EAM (force field) predicts that CoNi5 [P-62m, No. 189] has a K_0 of 163 GPa.

In experiments on Cd0.25Zn0.75S (alloy, P63mc), the band gap is 3.2 eV (film, optical absorption). WC predicts that ordered Cd0.25Zn0.75S [Amm2, No. 38] (under biaxial strain of +1.6% in the (001) plane) has a theoretical VBM–CBM gap of 1.5 eV.

MS-B86bl gives Zr6PtSb2 [P-62m] (+2.4% biaxial strain in the (11-20) plane) an atomic volume of 22 Å^3/atom.

HSE06 gives Cr2MoSi [Ama2] an average DOS within approximately ±0.4 eV of the Fermi level of 0.440 states/eV per atom, a highest phonon frequency at q = 0 for the cell used in the calculation of 417.3 cm-1 and an E_mix (ref. Mo3Si and Cr3Si, both Pm-3n) of 61.76 meV atom⁻¹.

PET-MAD-S 1.6 (machine-learned potential) gives Y2Se3 [R-3c, No. 167] (remark: without LO-TO splitting) a highest-frequency Γ mode without LO–TO splitting of 203 cm-1.

HSE06 predicts that MgCd2Sn2Te5 [I-4m2, No. 119] has a theoretical VBM–CBM gap of 0.6 eV.

LDA gives Zr2CuSn [P4/mmm, No. 123] (using the Ti2CuSn cell parameters) an average DOS within approximately ±0.2 eV of the Fermi level of 0.817 states/eV per atom.

BEEF-vdW gives C3BrN [P21/m, No. 11] an atomic volume of 22 Å^3/atom.

PBEsol predicts that TaNbB4 [Pmma] (2 + 2 superlattice) has an electron-phonon coupling strength λ of 0.757 and an electronic mean free path at room temperature of 6.933 nm.

PBEsol gives Sc2InAlN4 [P2/m] an atomic volume of 11 Å^3/atom.

SevenNet-l3i5 (machine-learned potential) gives Rb2AuI [Fm-3m] a shear modulus (VRH average) of 4.04 GPa, a VRH-averaged elastic modulus E of 11.07 GPa, a C11 of 25.38 GPa, a C12 of 8.77 GPa, a C44 of 2.38 GPa and an isotropic Poisson ratio (VRH) of 0.371.

Experiment gives Mg0.5Zn0.5O (alloy, P63mc) a band gap of 4.5 eV (film). HSE06 predicts that ordered Mg0.5Zn0.5O [P-4m2, No. 115] (under 1.5 GPa) has a theoretical E_g (direct) of 3.593 eV.

PET-OMat-S (machine-learned potential) gives FeMn3B2 [Fmm2, No. 42] ((001) in-plane biaxial strain of +2%, no out-of-plane cell relaxation) (remark: without LO-TO splitting) a highest-frequency Γ mode without LO–TO splitting of 564 cm-1.

LDA predicts that Cu2Co2PtNi [P4/mmm] (-0.5% biaxial strain in the (001) plane) has a theoretical VBM–CBM gap of 0.0 eV.

PBEsol+D3 predicts that KGeSb [P63mc] has an atomic volume of 30 Å^3/atom.

v2-sregTM predicts that Ag5Al [P4/mmm, No. 123] (uniaxial strain ε = +1.5% along [100]) has an average DOS within approximately ±0.2 eV of the Fermi level of 0.287 states/eV per atom.